Calculated properties

## orthorhombic WCrO4(010) surface in #65, 10.0 Å film
DFT (PBEsol) results
remark: not the ground state
computed energy gap: 0.00 eV

## Li5NBr2 in Immm
DFT-LDA results
computed energy gap: 2.16 eV

## tetragonal Ag2CdSiS4 in #121
r2SCAN+SOC results
computed energy gap: 1.40 eV
experimental value: Ag2CdSiS4 (Pmn21): band gap 2.56 eV (powder, diffuse reflectance)

## tetragonal WSi in #129
r2SCAN meta-GGA results
computed energy gap: 0.00 eV